Simulation summary

crystal & space group & case & functional & remark & result & experiment \\
\hline
dicalcium ruthenate (Ca$_2$RuO$_4$) & Cmce, No. 64 & biaxially strained by -2% in the (001) plane & r²SCAN & - & density of states within about 0.4 eV of the Fermi level 0.237 states/eV per atom; spin polarisation near the Fermi level -82.85 %; largest spin moment on one atom 1.451 μB; energy relative to the unstrained cell 7.607 meV/atom; mean in-plane stress, positive in tension -4.858 GPa & Ca2RuO4 (Pbca): ordered moment 1.3 μB (for Ru, by neutron diffraction, on a powder) \\
AuSbAsCl & P3m1, No. 156 & at a pressure of 2 GPa & DFT-LDA & - & density of states within about 0.4 eV of the Fermi level 0.432 states/eV per atom & - \\
Cr2As & P4/nmm & +2% biaxial strain in the (001) plane & GGA-PBEsol & doubtful & density of states within about 0.4 eV of the Fermi level 0.951 states/eV per atom; largest spin moment on one atom 1.839 μB & unstrained Cr2As (P4/nmm): ordered moment 1.2 μB (for Cr, 77 K, Cr II site) \\
Ti$_2$ZrN$_3$ & C2/m, No. 12 & - & r²SCAN & - & density of states within about 0.4 eV of the Fermi level 0.388 states/eV per atom & - \\
NbMo3S4Se4 & P3m1 & +1.5% biaxial strain in the (0001) plane & PBE+D3(BJ) & - & density of states within about 0.4 eV of the Fermi level 0.213 states/eV per atom; energy relative to the unstrained cell 5.629 meV/atom; mean in-plane stress, positive in tension 3.373 GPa & - \\
Sn$_6$Mn$_6$Mg & P6/mmm, No. 191 & biaxially strained by +1% in the (0001) plane & GGA-PBEsol & - & density of states within about 0.4 eV of the Fermi level 0.611 states/eV per atom; spin polarisation near the Fermi level -30.70 %; largest spin moment on one atom 2.303 μB; energy relative to the unstrained cell 2.536 meV/atom; mean in-plane stress, positive in tension 2.554 GPa & unstrained Sn6Mn6Mg (P6/mmm): ordered moment 2.29 μB (single crystal, for Mn, 5 K, single-crystal neutron diffraction) \\
V$_2$HfC$_3$ & C2/m, No. 12 & using the HfTa$_2$C$_3$ cell parameters & GGA-PBE & - & density of states within about 0.4 eV of the Fermi level 0.578 states/eV per atom & - \\
θ-iron carbide & - & - & r²SCAN & - & density of states within about 0.4 eV of the Fermi level 0.585 states/eV per atom; spin polarisation near the Fermi level -40.36 %; largest spin moment on one atom 2.525 μB & - \\
HfNbTi2O8 & Cm, no. 8 & - & GGA-PBEsol & doubtful & density of states within about 0.4 eV of the Fermi level 0.346 states/eV per atom & - \\
Ag$_3$InO$_2$ & Cmme, No. 67 & at a pressure of 6 GPa & r2SCAN+D3(BJ) & - & density of states within about 0.4 eV of the Fermi level 0.166 states/eV per atom & - \\
NbSiC$_2$ & P6$_3$mc, No. 186 & - & rSCAN & - & density of states within about 0.4 eV of the Fermi level 0.328 states/eV per atom & - \\
Ti$_3$C$_2$Si MAX phase & - & - & GGA-PBEsol & - & density of states within about 0.4 eV of the Fermi level 0.304 states/eV per atom & - \\
Mo$_2$WN$_3$ & P-3m1, No. 164 & - & r²SCAN & - & density of states within about 0.4 eV of the Fermi level 0.448 states/eV per atom; energy relative to the P-6m2 order -2.525 meV/atom & - \\
Al$_3$Nb$_2$Ti$_3$ & P6$_3$/mcm, No. 193 & - & GGA-PBE & - & density of states within about 0.4 eV of the Fermi level 0.868 states/eV per atom & - \\
TaVSi4 & P2 & +3% biaxial strain in the (001) plane, other dimensions held & DFT-LDA & - & density of states within about 0.4 eV of the Fermi level 0.412 states/eV per atom; mean in-plane stress, positive in tension 13.40 GPa & - \\
VW$_3$S$_5$Se$_3$ & P3m1, No. 156 & biaxially strained by +1% in the (0001) plane & rev-vdW-DF2 & - & density of states within about 0.4 eV of the Fermi level 0.197 states/eV per atom; spin polarisation near the Fermi level -14.67 %; largest spin moment on one atom 0.726 μB; energy relative to the unstrained cell 2.787 meV/atom; mean in-plane stress, positive in tension 2.418 GPa & - \\
W$_4$NbGe$_3$Si$_7$ & Cm, No. 8 & - & r2SCAN+SOC & - & density of states within about 0.4 eV of the Fermi level 0.226 states/eV per atom & - \\
Sn$_3$HfSe$_8$ & P-4m2, No. 115 & - & PBE+D3(BJ) & doubtful: the average over energy may be far from the value at the Fermi level itself, and can even change the other way & density of states within about 0.4 eV of the Fermi level 0.255 states/eV per atom & - \\
Ba & I4/mmm & - & r²SCAN & - & density of states within about 0.4 eV of the Fermi level 1.410 states/eV per atom; shear modulus (Hill average) 6.16 GPa; Young's modulus (Hill average) 14.84 GPa; energy relative to the bcc structure -4.46 meV/atom; Poisson's ratio (Hill average) 0.206 & Ba (A2, Im-3m): Poisson's ratio 0.28 (298 K); Ba (Im-3m): shear modulus 4.84 GPa; Ba (bcc, Im-3m): Young's modulus 12.4 GPa \\
GaB5N5P & P3m1 & - & r²SCAN & - & density of states within about 0.4 eV of the Fermi level 0.247 states/eV per atom & - \\
ScRh6C2S2 & Pm & - & PW91 & - & density of states within about 0.4 eV of the Fermi level 0.580 states/eV per atom & - \\
TaMo3S8 & P-6m2 & +4.5% uniaxial strain along [0001], other dimensions held & r2SCAN+D3(BJ) & - & density of states within about 0.4 eV of the Fermi level 0.165 states/eV per atom; energy relative to the unstrained cell 4.819 meV/atom; uniaxial stress, positive in tension 1.612 GPa & - \\
ordered NbS$_{1.5}$Se$_{0.5}$ & P3m1, No. 156 & - & DFT-LDA & doubtful & density of states within about 0.4 eV of the Fermi level 0.691 states/eV per atom & - \\
BaCuCoAs2 & F222 & - & DFT-LDA & - & density of states within about 0.4 eV of the Fermi level 0.793 states/eV per atom; largest spin moment on one atom 0.246 μB & - \\
ordered In$_{0.5}$Al$_{0.5}$MnSn & P4mm, No. 99 & AFM, alternating (110) planes & DFT-LDA & - & density of states within about 0.4 eV of the Fermi level 0.665 states/eV per atom; largest spin moment on one atom 2.840 μB; energy relative to the ferromagnetic start 59.02 meV per Mn atom & - \\
Pd$_2$PtTiGe$_2$ & P2/m, No. 10 & using the ZrPtPd$_2$Ge$_2$ cell parameters & GGA-PBE & - & density of states within about 0.4 eV of the Fermi level 0.709 states/eV per atom & - \\
NiCoMn$_2$ & Pmmm, No. 47 & (001) in-plane biaxial strain of +2%, no out-of-plane cell relaxation & GGA-PBEsol & - & density of states within about 0.4 eV of the Fermi level 1.304 states/eV per atom; largest spin moment on one atom 2.237 μB; energy relative to the unstrained cell 13.33 meV/atom; mean in-plane stress, positive in tension 9.641 GPa & - \\
VWSe$_2$Te$_2$ & P3m1, No. 156 & using the WMoSe$_2$Te$_2$ cell parameters & r²SCAN & - & density of states within about 0.4 eV of the Fermi level 0.230 states/eV per atom; spin polarisation near the Fermi level -2.84 %; largest spin moment on one atom 1.057 μB & - \\
ordered WReS$_{0.5}$Se$_{3.5}$ & Pm, No. 6 & [100] axis strained by +3.6%, remaining dimensions unchanged & r2SCAN+D3(BJ) & - & density of states within about 0.4 eV of the Fermi level 0.378 states/eV per atom; energy relative to the unstrained cell 11.91 meV/atom; uniaxial stress, positive in tension 5.078 GPa & - \\
NbTaTi6Si8 & Pmm2 & - & TPSS & - & density of states within about 0.4 eV of the Fermi level 0.591 states/eV per atom & - \\
VTaN$_2$ & P-6m2, No. 187 & 100% unlike-species pairs, P-6m2 ordering & SCAN & - & density of states within about 0.4 eV of the Fermi level 0.562 states/eV per atom & - \\
lambda-Fe$_2$W & - & - & rSCAN & - & density of states within about 0.4 eV of the Fermi level 0.951 states/eV per atom; spin polarisation near the Fermi level -7.53 %; largest spin moment on one atom 2.391 μB & - \\